Formula & Symmetry & System & Method & Average volume per atom [Å^3/atom] & experiment \\
\hline
Ti6PdAg & Pm-3 & - & DFT (r2SCAN) & 16.4 & - \\
BaPt2Ni & R-3m & - & HSE12s+SOC & 23.0 & - \\
trigonal Ti$_{3}$VC$_{2}$Sb$_{2}$ & P3m1 & - & r2SCAN+D3(BJ)+SOC & 14.3 & - \\
tetragonal ordered BeSn$_{0.5}$Ge$_{0.5}$As$_{2}$ & I$\bar{4}$ & biaxially strained by +2% in the (001) plane & mBEEF & 21.5 & - \\
ZnSiAs2 & Pna21 & - & vdW-DF2 & 24.2 & - \\
trigonal Ca$_{2}$LaS$_{3}$ & P$\bar{3}$m1 & - & DFT (r2SCAN) & 23.9 & - \\
tetragonal La$_{2}$NiAs$_{2}$ & I4/mmm & - & hybrid DFT (HSE06) & 26.8 & - \\
orthorhombic YRhIn$_{2}$ & Cmcm & - & DFT (r2SCAN) & 21.6 & - \\
monoclinic ordered MoSe$_{0.5}$Te$_{1.5}$ & Pm & - & r2SCAN+rVV10 & 25.2 & - \\
hexagonal NaAlAsH & P6$_{3}$mc & at p = 6 GPa & DFT-PBEsol & 16.1 & - \\
rhombohedral ordered In$_{0.4}$Ga$_{0.6}$As$_{0.2}$P$_{0.8}$ & R3m & - & DFT (LDA) & 22.2 & - \\
tetragonal AgAu$_{5}$In$_{2}$ & I4/mmm & - & DFT (r2SCAN) & 18.4 & - \\
orthorhombic RuPt$_{5}$ & Cmmm & - & DFT-PBEsol & 14.7 & - \\
KMg4Sb3 & P4/mmm & - & DFT (r2SCAN) & 30.6 & - \\
Mn2As & P4/nmm & - & SevenNet-l3i5 (machine-learned potential) & 13.8 & volume = 14.86 Å³/atom (diffraction) \\
monoclinic Pb$_{6}$S$_{5}$ & C2/m & biaxially strained by +2% in the (001) plane & DFT-PBEsol & 27.1 & - \\